formula; symmetry; system; theory; remark; result; observed
Sr5MgS6; No. 12; -; r2SCAN+D4; -; "⟨ε_∞⟩ 4.428; direction-averaged n(0) 2.104"; -
ordered AlAs0.8Sb0.2; No. 44; -; GGA-PBEsol; doubtful; "⟨ε_∞⟩ 10.15; Tr(κ_L)/3 at 300 K 33.62 W m-1 K-1; Tr(κ_L)/3 at 300 K with zero isotopic mass variance 33.89 W m-1 K-1; direction-averaged n(0) 3.186"; -
hexagonal GaP; -; -; GGA-PBEsol; doubtful; "⟨ε_∞⟩ 10.39; direction-averaged n(0) 3.223"; "GaP (F-43m): electronic permittivity = 9.11; GaP (zincblende, F-43m): refractive index = 3.45 (298 K)"
In2SSe2; No. 44; -; GGA-PBEsol; doubtful; "⟨ε_∞⟩ 7.835; direction-averaged n(0) 2.799"; -
K4OBrI; No. 107; -; GGA-PBEsol; doubtful; "⟨ε_∞⟩ 2.918; direction-averaged n(0) 1.708"; -
RbTl2InBr4; P2/m; -; r²SCAN; -; "⟨ε_∞⟩ 4.087; direction-averaged n(0) 2.022"; -
Pb2Sb2O4BrCl; No. 38; -; AM05; -; "⟨ε_∞⟩ 5.829; direction-averaged n(0) 2.414"; -
LuNbO4; No. 13; -; SOGGA; -; "⟨ε_∞⟩ 5.138; direction-averaged n(0) 2.267"; -
LiInO2; No. 122; -; r2SCAN+D3(BJ); -; "⟨ε_∞⟩ 3.720; direction-averaged n(0) 1.929; optical anisotropy Δn (n_e − n_o) 0.039"; -
SrPdBr6; No. 148; -; r²SCAN; doubtful; "⟨ε_∞⟩ 5.835; direction-averaged n(0) 2.416"; -
ordered Mg0.125Zn0.875O; No. 156; -1.5% biaxial strain parallel to (0001); r2SCAN+D3(BJ); -; "⟨ε_∞⟩ 4.049; direction-averaged n(0) 2.012"; -
Mg2Pb2SSe3; No. 156; -; GGA-PBEsol; -; "⟨ε_∞⟩ 6.623; direction-averaged n(0) 2.574"; -
CsTlO2; R3m; -; SOGGA; doubtful; "⟨ε_∞⟩ 5.629; direction-averaged n(0) 2.373"; -
PbTe; P21/m; at 1.5 GPa; r²SCAN; doubtful; "⟨ε_∞⟩ 24.00; direction-averaged n(0) 4.899"; PbTe (Fm-3m) at ambient pressure: electronic permittivity = 33 (300 K), refractive index = 5.5 (infrared, over 3.5-40 um)
two-layer pseudowollastonite (CaSiO3); -; under uniaxial strain of +2.4% in the [001] direction, other dimensions fixed; r2SCAN+D3(BJ)-ATM; -; "⟨ε_∞⟩ 2.701; direction-averaged n(0) 1.644"; unstrained CaSiO3 (α, pseudowollastonite, C2/c): refractive index = 1.615
InGaSeS; No. 6; -; HLE16; doubtful; "⟨ε_∞⟩ 5.734; direction-averaged n(0) 2.395"; -
beta-SiC; -; -; LDA; -; "⟨ε_∞⟩ 6.966; direction-averaged n(0) 2.639; optical anisotropy Δn (n_e − n_o) 0.000"; "electronic permittivity = 6.52 (3C), refractive index = 2.65 (cubic, at 589 nm); SiC (phase not stated): size of the birefringence = 0.043 (single crystal, at 589 nm)"
LiLu2NbO6; No. 146; with the lattice vectors of LiSc2NbO6; r2SCAN+D3(BJ)-ATM; -; "⟨ε_∞⟩ 4.228; direction-averaged n(0) 2.056; optical anisotropy Δn (n_e − n_o) -0.044"; -
Cs2KInCl4; No. 10; -; HLE16; -; "⟨ε_∞⟩ 2.313; direction-averaged n(0) 1.521"; -
ordered Rb2Se0.5Te0.5; No. 166; -; r²SCAN; -; "⟨ε_∞⟩ 3.162; direction-averaged n(0) 1.778; optical anisotropy Δn (n_e − n_o) 0.001"; -
Si2ClF5; No. 107; -; GGA-PBEsol; -; "⟨ε_∞⟩ 2.128; direction-averaged n(0) 1.459; optical anisotropy Δn (n_e − n_o) -0.021"; -
Ba2CaTa2O8; No. 166; -; r2SCAN+D3(BJ); -; "⟨ε_∞⟩ 3.452; direction-averaged n(0) 1.858; optical anisotropy Δn (n_e − n_o) 0.057"; -
NaAgNb6O16; C2; -; r2SCAN+D3(BJ)-ATM; -; "⟨ε_∞⟩ 5.405; direction-averaged n(0) 2.325"; -
ScNbO4; I41/a; -; r2SCAN+D3(BJ)-ATM; -; "⟨ε_∞⟩ 5.172; direction-averaged n(0) 2.274; optical anisotropy Δn (n_e − n_o) -0.130"; -
FrRbKH3; No. 12; -; r²SCAN; -; "⟨ε_∞⟩ 2.857; direction-averaged n(0) 1.690"; -
SnO2; No. 9; -; r2SCAN+D3(BJ); -; "⟨ε_∞⟩ 2.761; direction-averaged n(0) 1.662"; SnO2 (P42/mnm): electronic permittivity = 4.1 (approximate value), refractive index = 2 (at 589 nm)
AgInCl4; I-4; at 6 GPa; AK13; -; "⟨ε_∞⟩ 3.160; direction-averaged n(0) 1.778"; -
Sr2Ag2AsPO8; No. 38; -; GGA-PBEsol; -; "⟨ε_∞⟩ 3.671; direction-averaged n(0) 1.916"; -
LaAgO3; No. 40; -; GGA-PBEsol; -; "⟨ε_∞⟩ 6.614; direction-averaged n(0) 2.572"; -
Ba2SbNbO6; No. 12; -; AM05; doubtful; "⟨ε_∞⟩ 6.898; direction-averaged n(0) 2.626"; -
Ca2SnGeSe4; No. 10; -1.5% biaxial strain parallel to (001); GGA-PBEsol; doubtful; "⟨ε_∞⟩ 10.52; direction-averaged n(0) 3.244"; -
Zn2TiGeO6; No. 146; -; r²SCAN; -; "⟨ε_∞⟩ 5.070; direction-averaged n(0) 2.252; optical anisotropy Δn (n_e − n_o) -0.048"; -